First-principles data

1. S4 Se4 Sn1 Zr3 [P3m1, trigonal]: GFN1-xTB (tight binding) (remark: doubtful: it relaxed to a cell whose proportions differ from the given one's by over 8%) volume 21.7 Å^3/atom
2. C18H10Te4 [P-1, triclinic], at 4.5 GPa: r2SCAN+D4 volume 10.7 Å^3/atom
3. ordered Hf0.5Zr0.5Al2 [F-43m, cubic]: SCAN volume 17.2 Å^3/atom
4. calcium nickel manganese oxide (Ca3NiMnO6) [R-3c, rhombohedral]: r²SCAN (remark: not the ground state) volume 11.5 Å^3/atom
5. Ni3AgIn4 [P4/mmm], P4/mmm order with 33% unlike pairs: AM05 volume 16.2 Å^3/atom
6. Pd9CuSn2 [P4/mmm], +1% uniaxial strain along [110]: r²SCAN volume 15.5 Å^3/atom
7. strontium lead telluride (SrPbTe2) [P4/mmm, tetragonal]: SG4 volume 34.6 Å^3/atom
8. C3H5AuClN [P21/m]: rVV10 volume 12.1 Å^3/atom
9. rubidium mercury fluoride (Rb2HgF6) [Fm-3m, cubic]: PET-OMat-S (machine-learned potential) volume 19.9 Å^3/atom
10. ordered Zr0.5Ti0.5Se2 [P2/m, monoclinic], -3% uniaxial strain along [010]: HSE06+D3(BJ) volume 21.6 Å^3/atom [measured: unstrained Zr0.5Ti0.5Se2 (P2/m): volume = 23.13 Å³/atom (diffraction)]
11. Hf2Te3SeCl4 [Cm]: r2SCAN+D3(BJ) volume 27.6 Å^3/atom
12. ordered Ga0.5Al0.5P0.625As0.375 [Pmm2, orthorhombic], at 8 GPa: PBEsol volume 19.5 Å^3/atom
13. intermetallic BaCaBi [P4/nmm, tetragonal]: PET-MAD-S 1.6 (machine-learned potential) volume 38.5 Å^3/atom
14. chalcopyrite MgGeP2, at 6 GPa: OFR2 volume 20.2 Å^3/atom
15. C4H12Pb [Pnma, orthorhombic]: CHGNet 0.3.0+D3(BJ) (machine-learned potential) volume 8.6 Å^3/atom
16. intermetallic Cd5Cu [Cmmm, orthorhombic]: r²SCAN volume 19.6 Å^3/atom
17. C4H12I4N2 [P-1], at 1.5 GPa: HSE06 volume 13.8 Å^3/atom [measured: C4H12I4N2 (P-1) at ambient pressure: volume = 14.31 Å³/atom (85 K, diffraction)]
18. C10H6Al2F4N4 [C2/m, monoclinic]: HSE06+D3 volume 12.1 Å^3/atom
19. hafnium telluride (Hf5Te4) [I4/m, tetragonal], +0.5% biaxial strain in the (001) plane: PET-MAD-S 1.6 (machine-learned potential) volume 24.3 Å^3/atom
20. LaNi4Al3 [R-3m]: PBEsol volume 14.8 Å^3/atom
21. intermetallic Ru2Co4Ni [R3m, rhombohedral]: PBEsol volume 11.4 Å^3/atom
22. aluminum oxide (AlO2) [P-1, triclinic]: r2SCAN+D3(BJ) volume 11.2 Å^3/atom [measured: AlO2 (Pnma): volume = 9.87 Å³/atom (diffraction)]
23. C8H4N2S2 [P21/c, monoclinic], at 6 GPa: r2SCAN+D3(BJ) volume 9.3 Å^3/atom [measured: C8H4N2S2 (P21/c) at ambient pressure: volume = 11.69 Å³/atom (153 K, diffraction)]
24. zirconium niobium carbide (ZrNbC2) [P-3m1, trigonal]: PET-OMat-S (machine-learned potential) volume 12.2 Å^3/atom